Calculated properties

With AK13, we obtain for ZrHfO6 in Pm a mean electronic dielectric constant ε∞ of 3.686, a lowest photon energy hν with α ≥ 10 μm⁻¹ of 5.843 eV, an optical reflectivity at a wavelength of 589 nm of 11.50 %, an index of refraction at 589 nm of 2.026, an imaginary refractive index (589 nm) of 0.000 and an index of refraction at 193 nm of 2.797.

When unstrained InTe (tetragonal TlSe-type, I4/mcm) is measured, the band gap is 0.4 eV (77 K, scanning tunnelling spectroscopy). With HISS, we obtain for tetragonal InTe in I4/mcm (+2.4% uniaxial strain along [001], other dimensions held) a calculated minimum direct band gap of 0.608 eV and a median energy of optical excitations of 3.534 eV.

With PET-MAD-S 1.6 (machine-learned potential), we obtain for Nb2TiZr3Ge4 in Amm2 a lowest optical-branch frequency at the BZ center (negative for an imaginary mode) of 107.4 cm⁻¹.

With PBEsol, we obtain for AuFeY2 in P4/mmm (+0.75% biaxial strain in the (001) plane) (remark: doubtful) a max. atomic spin moment ms of 1.635 Bohr magnetons, a magnetocrystalline anisotropy energy (positive for an easy axis) of -0.237 meV/atom and a total energy per atom referenced to zero strain of 0.598 meV/atom.

Calculations on ScBaGeF in P4/nmm (on the lattice of BaScSiF) with r²SCAN yield a G_VRH of 23.28 GPa, a VRH-averaged elastic modulus E of 59.48 GPa, an elastic stiffness c11 of 93.51 GPa, an elastic stiffness c12 of 22.72 GPa and an elastic stiffness c13 of 33.22 GPa.

With r²SCAN, we obtain for ZnCdTe2 in Pna2_1 (-3.6% uniaxial strain along [001], other dimensions held) an electron effective mass of 0.11 mₑ.

With HSE06, we obtain for Ga2Ir in Fm-3m a calculated band gap of 0.00 eV.

With optB88-vdW, we obtain for InBAsSb in P4/mmm (remark: without LO-TO splitting) an ω_max(Γ) of 205 cm⁻¹.

With PET-OMat-S (machine-learned potential), we obtain for Al4NiCr3 in P4/mmm a mean atomic volume of 13.4 Å³/atom.

With MACE-MPA-0+D3(BJ) (machine-learned potential), we obtain for AuYSrS3 in Cmcm (remark: without LO-TO splitting) an ω_max(Γ) of 311 cm⁻¹.

With PBEsol, we obtain for Gd6GeTe3Se2 in C2/m (remark: not the ground state) a calculated band gap of 0.00 eV.

With PBEsol, we obtain for layered LiCrO2 in R-3m (spins alternating (11-20) planes) a mass per unit volume of 4.452 g/cc and a mean nearest-neighbor separation of 2.002 Å.

Calculations on Co7Zr in Fm-3m (on the lattice of ZrIr7) with r²SCAN yield a density of states N(E) averaged over approximately EF ± 0.2 eV of 0.449 states/eV per atom, a spin polarisation in the vicinity of the Fermi level of 22.69 %, a G_VRH of 35.89 GPa, a VRH-averaged elastic modulus E of 88.12 GPa, an elastic stiffness c11 of 80.87 GPa and an elastic stiffness c12 of 40.47 GPa.

Experiment gives unstrained AlTi3 (P63/mmc) a density of 4.2 g/cm³. Experiment gives unstrained AlTi3 (α2 (DO19), P63/mmc) a = 5.775, c = 4.638 Å. Calculations on AlTi3 in P6_3/mmc (+0.5% biaxial strain in the (11-20) plane) with r²SCAN yield a length of lattice vector a of 5.762 Å, a c-axis lattice parameter of 4.654 Å, a mass per unit volume of 4.253 g/cc, a mean nearest-neighbor separation of 2.811 Å, a shortest bond length from Ti to its first coordination sphere of 2.803 Å and a maximum distance from Ti to its first-shell neighbors of 2.956 Å.

With PBEsol, we obtain for Zn2Al3 in P-3m1 a mean atomic volume of 17.3 Å³/atom.

With mBEEF, we obtain for CsNbO3 in R3m an electron effective mass of 1.46 mₑ.